DFT (LDA) predicts that TiCrCSi (R3m, #160) ([0001] axis strained by -4.5%, remaining dimensions unchanged) has an electronic DOS in a window of about ±0.2 eV centered on the Fermi energy of 0.839 states/eV per atom and an average vF of 2.269 10⁵ m/s.

DFT-PBEsol gives SrNbO3 (P4/mbm, #127) (at the lattice parameters of SrRuO3) an electronic DOS in a window of about ±0.2 eV centered on the Fermi energy of 0.232 states/eV per atom.

DFT-PBE gives CrMnSe2 (P-3m1, #164) (remark: not the ground state) an electronic DOS in a window of about ±0.2 eV centered on the Fermi energy of 0.527 states/eV per atom, a spin polarization near the Fermi level of 6.66 % and a highest spin moment of any atom of 3.878 μ_B.

LDA (VWN) predicts that a 2D slab of Au2Te2Se (at the lattice parameters of Bi2Te2Se) (remark: doubtful) has an electronic DOS in a window of about ±0.2 eV centered on the Fermi energy of 0.609 states/eV per atom.

DFT-r2SCAN predicts that PdPb2 (I4/mcm, #140) (-0.5% equibiaxial strain in (001)) has an electronic DOS in a window of about ±0.2 eV centered on the Fermi energy of 0.483 states/eV per atom, an energy relative to the unstrained structure of 0.470 meV atom⁻¹ and a ⟨σ∥⟩ (tension positive) of -0.586 GPa.

DFT-PBEsol gives TaNiGeSi (Pmn2_1, #31) (at the lattice parameters of HfNiGeSi) an electronic DOS in a window of about ±0.2 eV centered on the Fermi energy of 0.632 states/eV per atom.

DFT-PBE gives HfWS5 (I4mm, #107) (external pressure of 1 GPa) an electronic DOS in a window of about ±0.2 eV centered on the Fermi energy of 0.472 states/eV per atom.

DFT (LDA) gives Ti4TeS3 (P-6m2, #187) (shear strain of +3% between the [1-100] and [11-20] directions) an electronic DOS in a window of about ±0.2 eV centered on the Fermi energy of 0.657 states/eV per atom.

DFT-PBE predicts that RhCuAl (Imma, #74) (external pressure of 12 GPa) has an electronic DOS in a window of about ±0.2 eV centered on the Fermi energy of 0.443 states/eV per atom.

DFT-PBEsol gives WMoN2 (P63/mmc) an electronic DOS in a window of about ±0.2 eV centered on the Fermi energy of 0.344 states/eV per atom.

DFT (LDA) gives CrMoN2 (P-3m1, #164) (under biaxial strain of +2.4% in the (0001) plane, other dimensions fixed) (remark: doubtful) an electronic DOS in a window of about ±0.2 eV centered on the Fermi energy of 0.684 states/eV per atom, an average vF of 4.246 10⁵ m/s, an energy relative to the unstrained structure of 26.67 meV atom⁻¹ and a ⟨σ∥⟩ (tension positive) of 19.03 GPa.

r2SCAN+rVV10 gives TaNbN2 (Pmmn, #59) (external pressure of 2.5 GPa) an electronic DOS in a window of about ±0.2 eV centered on the Fermi energy of 0.396 states/eV per atom.

DFT-PBE gives VNBr (Cmmm, #65) an electronic DOS in a window of about ±0.2 eV centered on the Fermi energy of 0.418 states/eV per atom, a spin polarization near the Fermi level of 66.49 % and a highest spin moment of any atom of 1.024 μ_B.

DFT-PBE predicts that Gd3AlB (Pm-3m, #221) (at the lattice parameters of Gd3AlC) has an electronic DOS in a window of about ±0.2 eV centered on the Fermi energy of 1.014 states/eV per atom, a spin polarization near the Fermi level of -62.26 % and a highest spin moment of any atom of 6.850 μ_B.

SCAN gives SrNi2As2 (I4/mmm, #139) an electronic DOS in a window of about ±0.2 eV centered on the Fermi energy of 0.581 states/eV per atom.

r2SCAN+D3(BJ) gives a 2D slab of Ti4SSeTe6 an electronic DOS in a window of about ±0.2 eV centered on the Fermi energy of 0.382 states/eV per atom.

DFT-PBEsol gives B27-TiB (+2% equibiaxial strain in (001)) an electronic DOS in a window of about ±0.2 eV centered on the Fermi energy of 0.510 states/eV per atom, an energy relative to the unstrained structure of 12.34 meV atom⁻¹ and a ⟨σ∥⟩ (tension positive) of 10.20 GPa.

DFT-r2SCAN gives Pt2Si3 (P6_3/mmc, #194) an electronic DOS in a window of about ±0.2 eV centered on the Fermi energy of 0.252 states/eV per atom.

revTPSS predicts that rock-salt HfN (Fm-3m) has an electronic DOS in a window of about ±0.2 eV centered on the Fermi energy of 0.303 states/eV per atom, an average vF of 10.91 10⁵ m/s, a Voigt–Reuss–Hill shear modulus of 163.8 GPa, a Hill Young's modulus EH of 412.4 GPa, an elastic modulus C11 of 642.3 GPa and an elastic modulus C12 of 105.7 GPa. Measurements on it find a shear modulus of 202 GPa (cubic), a Young's modulus of 498 GPa (rock salt, orientation average from single-crystal elastic constants), a C11 of 679 GPa (295 K, neutron scattering) and a C12 of 119 GPa (rock salt).

DFT (LDA) predicts that Cd7Sn (P4/mmm, #123) (shear strain of +3% between the [001] and [100] directions) has an electronic DOS in a window of about ±0.2 eV centered on the Fermi energy of 0.330 states/eV per atom and a stress in shear of -0.120 GPa.

PBE+D3(BJ) predicts that NbPBr (P-6m2, #187) has an electronic DOS in a window of about ±0.2 eV centered on the Fermi energy of 0.451 states/eV per atom.

r2SCAN+rVV10 gives AgAlO2 (I4mm, #107) (external pressure of 8 GPa) an electronic DOS in a window of about ±0.2 eV centered on the Fermi energy of 0.188 states/eV per atom and an average vF of 3.278 10⁵ m/s.

DFT-PBEsol predicts that NaTl-type LiZn (Fd-3m) has an electronic DOS in a window of about ±0.2 eV centered on the Fermi energy of 0.304 states/eV per atom and an average vF of 10.15 10⁵ m/s.

DFT-PBEsol predicts that TiSi (Cmmm, #65) (under biaxial strain of +2.25% in the (001) plane, other dimensions fixed) has an electronic DOS in a window of about ±0.2 eV centered on the Fermi energy of 0.575 states/eV per atom, an energy relative to the unstrained structure of 13.15 meV atom⁻¹ and a ⟨σ∥⟩ (tension positive) of 6.210 GPa.

DFT-r2SCAN predicts that MnP-type CrP has an electronic DOS in a window of about ±0.2 eV centered on the Fermi energy of 0.737 states/eV per atom.

rSCAN gives CrFe2 (Fmmm, #69) (remark: not the ground state; doubtful) an electronic DOS in a window of about ±0.2 eV centered on the Fermi energy of 0.687 states/eV per atom, an average vF of 3.808 10⁵ m/s, a spin polarization near the Fermi level of 33.34 % and a highest spin moment of any atom of 2.451 μ_B.

DFT (LDA) gives NaZn2Ge2 (I4/mmm, #139) ([001] axis strained by +2%, remaining dimensions unchanged) an electronic DOS in a window of about ±0.2 eV centered on the Fermi energy of 0.184 states/eV per atom, an energy relative to the unstrained structure of 2.829 meV atom⁻¹ and a uniaxial stress (tension positive) of 2.777 GPa.

DFT-r2SCAN predicts that RuCoSi4 (R-3m, #166) has an electronic DOS in a window of about ±0.2 eV centered on the Fermi energy of 0.337 states/eV per atom.

DFT (LDA) gives AgCuNiSn (R3m) (at 5 GPa) an electronic DOS in a window of about ±0.2 eV centered on the Fermi energy of 0.411 states/eV per atom.

DFT-PBEsol predicts that NdRh3C (Pm-3m, #221) (-0.75% equibiaxial strain in (001)) (remark: doubtful) has an electronic DOS in a window of about ±0.2 eV centered on the Fermi energy of 0.164 states/eV per atom.

MS2 gives rock-salt YAs (Fm-3m, #225) an electronic DOS in a window of about ±0.2 eV centered on the Fermi energy of 0.095 states/eV per atom.

DFT-r2SCAN predicts that PdNi3GeSi3 (Pm) has an electronic DOS in a window of about ±0.2 eV centered on the Fermi energy of 0.258 states/eV per atom.